Co2LiS2O2 (space group Cm, No. 8) was studied in PBEsol, where its volume equals 11.7 Å³/atom.

AlGaInP3 (space group Imm2, No. 44) (biaxially strained by -1% in the (001) plane) was studied in PBE, where its volume equals 22.3 Å³/atom.

Within WC, Ti2MoN3 (space group P-3m1) (at 3 GPa) is found to have a volume of 9.5 Å³/atom.

Within PBE, GaAlAsBi (space group R3m) (+0.5% biaxial strain in the (11-20) plane) is found to have a volume of 28.6 Å³/atom.

Within PBE, GaPt (space group P4/mmm, No. 123) is found to have a volume of 15.4 Å³/atom.

alpha-V2O5 (space group Pmmn, No. 59) was studied in r²SCAN, where its volume equals 12.6 Å³/atom. Measurements on it find a volume of 12.65 Å³/atom (diffraction).

Within PET-OMat-S (machine-learned potential), MoRu4NbC6 (space group P-6m2, No. 187) is found to have a volume of 10.2 Å³/atom.

Within r²SCAN, Pb2SSe (space group R-3m) is found to have a volume of 27.8 Å³/atom.

Within r²SCAN, TiWZr2Si4 (space group Pm, No. 6) is found to have a volume of 15.9 Å³/atom.

Within revPBE+U+D4, ZnMg2O3 (space group P-3m1, No. 164) (biaxially strained by +2% in the (0001) plane) is found to have a volume of 11.6 Å³/atom.

VTiBa2O6 (space group P4/mmm, No. 123) (+3% [001] uniaxial strain) was studied in SevenNet-0 (machine-learned potential), where its volume equals 13.1 Å³/atom.

Within r2SCAN+rVV10, AuN2 (space group Fmmm, No. 69) is found to have a volume of 15.0 Å³/atom.

trigonal Te (space group P3121) was studied in revPBE+D3(BJ), where its volume equals 30.7 Å³/atom. Experimentally, it has a volume of 33.94 Å³/atom (diffraction).

TaCrP (space group Pnma) was studied in PBE, where its volume equals 13.5 Å³/atom.

HfRhGe (space group P-62m) (+1.5% biaxial strain in the (0001) plane) was studied in r²SCAN, where its volume equals 16.4 Å³/atom.

Within CHGNet 0.3.0 (machine-learned potential), SnCaO3 (space group R3m, No. 160) (16 GPa) is found to have a volume of 12.4 Å³/atom. When SnCaO3 (Pm-3m) at ambient pressure is measured, the volume is 10.97 Å³/atom (diffraction).

Within r2SCAN+D3(BJ)-ATM, Mo4Se5Te3 (space group Pm) is found to have a volume of 22.8 Å³/atom.

Within MACE-MPA-0 (machine-learned potential), GaSbP2 (space group P-4m2, No. 115) is found to have a volume of 24.7 Å³/atom.

Within r²SCAN, Ta3NbC2 (space group P2/m) is found to have a volume of 13.9 Å³/atom.

Within PET-MAD-S 1.6 (machine-learned potential), hcp Ru (space group P63/mmc) (+0.75% biaxial strain in the (0001) plane) is found to have a volume of 13.7 Å³/atom. When unstrained Ru (P63/mmc) is measured, the volume is 13.57 Å³/atom (diffraction).

Within MS2, AgCuI2 (space group P-4m2, No. 115) is found to have a volume of 30.5 Å³/atom.

Within r²SCAN, La3Cs3Si2Br4 (space group Cc, No. 9) is found to have a volume of 41.3 Å³/atom.

Within SevenNet-0 (machine-learned potential), Pb3ZnMn2Sr2 (space group I4mm, No. 107) is found to have a volume of 29.4 Å³/atom.

Within SCAN, Sn2GeSeTe2 (space group P-3m1) (-1.5% biaxial strain in the (10-10) plane) is found to have a volume of 27.8 Å³/atom.

Cd3MgTe4 (space group P3m1, No. 156) (+2% [11-20] uniaxial strain) was studied in LDA, where its volume equals 33.2 Å³/atom.

perovskite TaKO3 (biaxially strained by +1.6% in the (111) plane) was studied in PBEsol, where its volume equals 13.0 Å³/atom. When unstrained TaKO3 (Pm-3m) is measured, the volume is 12.69 Å³/atom (298 K, diffraction).

Ge-IV was studied in Tersoff (force field), where its volume equals 21.0 Å³/atom. Experimentally, Ge (Fd-3m) has a volume of 22.63 Å³/atom (diffraction).

Within SevenNet-0 (machine-learned potential), Al4HfZrC5 (space group R3m) (+1% biaxial strain in the (0001) plane) is found to have a volume of 12.2 Å³/atom.

Within r²SCAN, Zn2SnSeTe2 (space group Cm, No. 8) is found to have a volume of 30.1 Å³/atom.

Within PBEsol, MoTiSi4 (space group F222, No. 22) (-1% [100] uniaxial strain) is found to have a volume of 13.4 Å³/atom.

GaSc (space group Pm-3m, No. 221) was studied in PBE, where its volume equals 18.9 Å³/atom. Experimentally, GaSc (Cmcm) has a volume of 19.98 Å³/atom (diffraction).

γ′-Ni3Al (space group Pm-3m) was studied in PBEsol, where its volume equals 10.9 Å³/atom.